Calculated properties

| compound | symmetry | case | functional | result | observed |
|---|---|---|---|---|---|
| orthorhombic Sc₂Ni₂Ge₃ (scandium nickel germanide) | Cmcm, #63 | ε_biax = -1.5% in the (001) plane, all other strains zero | r2SCAN | density of states within about 0.4 eV of the Fermi level 0.426 states/eV per atom; energy relative to the unstrained cell 6.684 meV/atom; mean in-plane stress, positive in tension -4.723 GPa | - |
| trigonal Sn₂Pb₁₃Si (tin lead silicide) | P3m1, #156 | - | PBEsol | density of states within about 0.4 eV of the Fermi level 0.338 states/eV per atom | - |
| tetragonal KCoF₃ (potassium cobalt fluoride) | P4/mmm, #123 | - | r2SCAN | density of states within about 0.4 eV of the Fermi level 0.698 states/eV per atom; largest spin moment on one atom 2.731 μB | ordered moment = 3.33 μB (powder, for Co, neutron diffraction) |
| trigonal GeSnC₂ | P3m1, #156 | - | r2SCAN | density of states within about 0.4 eV of the Fermi level 0.091 states/eV per atom | - |
| tetragonal HgGaC₄N₄S₄ | I-4, #82 | - | LAK | density of states within about 0.4 eV of the Fermi level 0.194 states/eV per atom | - |
| Ti6RuTeSe | P-62c | - | PBEsol | density of states within about 0.4 eV of the Fermi level 0.944 states/eV per atom; shear modulus (Hill average) 61.68 GPa; Young's modulus (Hill average) 161.4 GPa; highest zone-centre vibration of the computed cell 311.1 cm⁻¹; energy relative to the P-6 order 19.80 meV/atom; Poisson's ratio (Hill average) 0.309 | - |
| orthorhombic Al₂Ga₅N₄As₃ | Imm2, #44 | - | GAM | density of states within about 0.4 eV of the Fermi level 0.124 states/eV per atom | - |
| orthorhombic TaW₃S₄Se₄ | Imm2, #44 | biaxial ε∥ = -0.8%, (010) plane | r²SCAN+D3(BJ) | density of states within about 0.4 eV of the Fermi level 0.274 states/eV per atom; energy relative to the unstrained cell 2.076 meV/atom; mean in-plane stress, positive in tension -2.146 GPa | - |